formula	space group	method	result	lab value
MnNiP	P4/mmm, No. 123	r²SCAN+rVV10	density 5.23 g/cm³; cohesive energy 3.95 eV/atom; states at Fermi level 0.52 per eV per atom	-
K3AgBr4	Pm-3m, No. 221	r²SCAN+rVV10	density 3.58 g/cm³; energy above competing phases 68 meV/atom; cohesive energy 3.01 eV/atom	-
beta-cadmium monouranate	-	DFT-r2SCAN	density 8.05 g/cm³; energy above competing phases -61 meV/atom; cohesive energy 5.64 eV/atom	-
emplectite BiCuS2	-	DFT-r2SCAN	density 6.35 g/cm³; energy above competing phases -10 meV/atom; cohesive energy 3.38 eV/atom	density 6.38 g/cm³ (emplectite, 298 K)
V2Mn2Fe5Al4	Cmcm, No. 63	DFT-r2SCAN	density 6.36 g/cm³; energy above competing phases 60 meV/atom; cohesive energy 4.34 eV/atom; states at Fermi level 0.20 per eV per atom	-
BaLa3O4N	Cmc21	DFT-PBE	density 6.22 g/cm³; energy above competing phases 18 meV/atom; cohesive energy 6.32 eV/atom	-
Fe4Co2NiIr	P4/mmm, No. 123	DFT-r2SCAN	density 10.16 g/cm³	-
MnFeO2	P-3m1	r²SCAN+U+rVV10	density 5.63 g/cm³; energy above competing phases 105 meV/atom	-
Cs2AgPdBr5	P4/mmm, No. 123	r²SCAN+rVV10	density 4.86 g/cm³; energy above competing phases 8 meV/atom; cohesive energy 3.02 eV/atom	-
Mn4CBr4	I-4, No. 82	r²SCAN+rVV10	density 4.25 g/cm³; energy above competing phases 263 meV/atom; cohesive energy 3.64 eV/atom	-
strontium iron arsenide (SrFe2As2)	I4/mmm, No. 139	DFT-r2SCAN	density 5.80 g/cm³; energy above competing phases -77 meV/atom; cohesive energy 4.02 eV/atom; states at Fermi level 0.08 per eV per atom	density 6.098 g/cm³ (ThCr2Si2 type, single crystal, 250 K, single-crystal x-ray diffraction)
wurtzite magnesium monosulfide	-	DFT-PBE	density 2.03 g/cm³; energy above competing phases 5 meV/atom; cohesive energy 3.72 eV/atom	MgS (Fm-3m): cohesive energy 4.04 eV per atom (with the zero-point energy taken out); MgS (cubic, Fm-3m): density 2.68 g/cm³ (theoretical density)
Ni2Mn3F10	C2/m, No. 12	r²SCAN+U	density 4.23 g/cm³; energy above competing phases 27 meV/atom	-
CaTmNiGe3	Cmmm	DFT-r2SCAN	density 6.79 g/cm³; energy above competing phases 28 meV/atom; states at Fermi level 0.33 per eV per atom	-
WSCl4	P-1	DFT-PBE	density 2.60 g/cm³; energy above competing phases 1 meV/atom; cohesive energy 3.72 eV/atom	-
MgNiP	Pnma	DFT-PBE	density 4.59 g/cm³; cohesive energy 3.86 eV/atom; states at Fermi level 0.48 per eV per atom	-